Calculated properties

Q: What does revTPSS give for hexagonal HfMoS4 (space group P-6m2)?
A: The computed band gap is 0.00 eV.

When Ge7Sn (alloy, Fd-3m) is measured, the band gap is 0.44 eV (film, 295 K, micro-photoluminescence peak of the direct band-edge emission).
Q: What does PBEsol+SOC give for trigonal Ge7Sn (space group P3m1) (-1.5% isotropic strain within the (0001) plane)?
A: The computed band gap is 0.00 eV.

Task: estimate the SCAN result for monoclinic Ta5NbV2C8 (space group P2/m).
Answer: computed band gap 0.00 eV

Q: What does LAK give for PtCo2Al6 (space group P4/mmm)?
A: The computed band gap is 0.00 eV.

Measurements on MnI2 (P-3m1) find a band gap of 4.4 eV (film, 1 layer, scanning tunnelling microscopy and spectroscopy).
Task: estimate the rev-vdW-DF2 result for monoclinic MnI2 (space group C2/m) (under uniaxial strain of +3.6% in the [010] direction, other dimensions fixed).
Answer: computed band gap 1.27 eV

Task: estimate the PBE result for a nanosheet of GeP.
Answer: computed band gap 1.66 eV

Q: What does PBE+D3 give for monoclinic HgCd3S3Te (space group Cm) (fixed HgZn3S3Te cell) (remark: doubtful: a control may not isolate what it is meant to, or may not be quite as described)?
A: The computed band gap is 0.25 eV.

Q: What does r2SCAN+rVV10 give for monoclinic Sr3Pt2S7 (space group C2/m) (at 1 gigapascals)?
A: The computed band gap is 0.00 eV.

Task: estimate the r2SCAN result for HgZnSSe (space group R3m).
Answer: computed band gap 0.61 eV

Task: estimate the HSE06 result for trigonal Rb4HfPtBr12 (space group P-3m1).
Answer: computed band gap 2.49 eV

Task: estimate the WC result for hexagonal K3Cl2I (space group P-6m2).
Answer: computed band gap 3.45 eV

Q: What does GW (G₀W₀@PBE) give for CsTlI2 (space group P4/mmm)?
A: The computed band gap is 4.07 eV.

As measured, GaTe0.5Se0.5 (alloy, monoclinic, C2/m) has a band gap of 1.8 eV (nanostructure, photoluminescence).
Task: estimate the r2SCAN result for rhombohedral Ga2TeSe (space group R3m) (-1.2% isotropic strain within the (0001) plane).
Answer: computed band gap 1.00 eV

In experiments on BN (F-43m), the band gap is 6.17 eV (cubic, single crystal, indirect, estimated from luminescence, cathodoluminescence).
Q: What does RPBE give for zinc blende BN?
A: The computed band gap is 4.51 eV.

Q: What does B3LYP give for CdHgBr2I2 (space group P-4m2)?
A: The computed band gap is 2.46 eV.

Task: estimate the vdW-DF result for rhombohedral MgCdSn2O6 (space group R3).
Answer: computed band gap 1.67 eV